At the SevenNet-l3i5 (machine-learned potential) level, SnIn$_{2}$GeO$_{6}$ (space group R3) shows a bulk modulus of 125 GPa.
According to PBE, pyrite-type PdAs$_{2}$ has a bulk modulus of 111 GPa.
According to PBE, rock salt ZrN has a bulk modulus of 250 GPa. In the lab, it shows a bulk modulus of 248 GPa.
At the LDA level, Ta$_{2}$WN$_{3}$ (space group R32) shows a bulk modulus of 396 GPa.
At the PBEsol level, ordered Mg$_{0.5}$Hg$_{0.5}$S (space group P$\bar{4}$m2) (in the CdHgS$_{2}$ lattice) shows a bulk modulus of 47 GPa.
At the MACE-MPA-0 (machine-learned potential) level, HfGeSi$_{2}$N$_{4}$O$_{2}$ (space group P1) shows a bulk modulus of 91 GPa.
According to PBE, cubic GeTe (space group Fm-3m) has a bulk modulus of 48 GPa. Measurements on GeTe (R3m) find a bulk modulus of 35 GPa (synchrotron powder XRD in a diamond anvil cell).
At the LDA level, TiMoS$_{4}$ (space group P$\bar{6}$m2) shows a bulk modulus of 64 GPa.
According to MACE-MPA-0 (machine-learned potential), GeZrO$_{4}$ (space group P4/nbm) has a bulk modulus of 219 GPa. As measured, GeZrO4 (I41/a) has a bulk modulus of 238 GPa (high-pressure angle-dispersive powder X-ray diffraction).
According to PET-OMat-S (machine-learned potential), Sc2Ni2SnTe (space group R3m) has a bulk modulus of 88 GPa.
At the PBE+D3(BJ) level, PbSnO$_{3}$ (space group Cmcm) shows a bulk modulus of 94 GPa.
At the PBEsol level, CaZnO$_{2}$ (space group C2/m) shows a bulk modulus of 126 GPa.
According to PET-OMat-S (machine-learned potential), Heusler LiAg$_{2}$In (space group Fm$\bar{3}$m) has a bulk modulus of 58 GPa.
At the PET-MAD-S 1.6 (machine-learned potential) level, K$_{2}$ZrWO$_{6}$ (space group P4/mmm) shows a bulk modulus of 159 GPa.
At the PBEsol level, InAlAsSb (space group Pmm2) (on the lattice of GaAlAsSb) shows a bulk modulus of 84 GPa.
According to MACE-MPA-0 (machine-learned potential), cubic perovskite KTaO$_{3}$ has a bulk modulus of 175 GPa. Experimentally, KTaO3 (Pm-3m) has a bulk modulus of 235 GPa (cubic perovskite, adiabatic).
According to PET-OMat-S (machine-learned potential), In$_{4}$NPAs$_{2}$ (space group Cm) has a bulk modulus of 59 GPa.
At the PET-MAD-S 1.6 (machine-learned potential) level, YSc$_{2}$InN$_{4}$ (space group I4/mmm) shows a bulk modulus of 182 GPa.
At the PBE level, TiCo$_{2}$Al$_{2}$ (space group I4/mmm) shows a bulk modulus of 141 GPa.
According to PET-OMat-S (machine-learned potential), Mo4PtNi3 (space group P4/mmm) has a bulk modulus of 227 GPa.
At the EAM (force field) level, TaW$_{2}$Mo$_{2}$ (space group Cm) shows a bulk modulus of 263 GPa.
According to RPBE, rock salt SnTe has a bulk modulus of 36 GPa. Experimentally, it has a bulk modulus of 43.5 GPa (cubic, 300 K).
According to AM05, rock salt TiN has a bulk modulus of 304 GPa. Measurements on TiN (Fm-3m) find a bulk modulus of 270 GPa (polycrystal, 298 K).
According to PET-MAD-S 1.6 (machine-learned potential), Pt$_{2}$Pd$_{2}$GeSi (space group Cm) (remark: doubtful) has a bulk modulus of 165 GPa.
At the LDA level, diamond-cubic Ge (space group Fd-3m) shows a bulk modulus of 73 GPa. As measured, it has a bulk modulus of 76 GPa (isotropic aggregate from single-crystal data).
At the PBEsol level, B$_{3}$P$_{2}$As (space group Cmc2$_{1}$) shows a bulk modulus of 160 GPa.
According to MACE-MPA-0 (machine-learned potential), Al$_{3}$P$_{2}$As (space group I$\bar{4}$m2) has a bulk modulus of 93 GPa.
According to revPBE, B2 RuAl (space group Pm$\bar{3}$m) (in the RuGa lattice) has a bulk modulus of 158 GPa. In the lab, unstrained RuAl (Pm-3m) shows a bulk modulus of 208 GPa (polycrystal, experimental column of Table 8).
According to PET-OMat-S (machine-learned potential), Co$_{6}$Ag (space group P$\bar{3}$m1) has a bulk modulus of 166 GPa.
According to MACE-MPA-0 (machine-learned potential), Cu$_{3}$MnSb$_{2}$ (space group P4mm) has a bulk modulus of 70 GPa.
According to LDA, Li$_{2}$Ca (space group Fd$\bar{3}$m) has a bulk modulus of 18 GPa.
According to SevenNet-l3i5 (machine-learned potential), Li$_{2}$TaNbO$_{6}$ (space group R$\bar{3}$) has a bulk modulus of 138 GPa.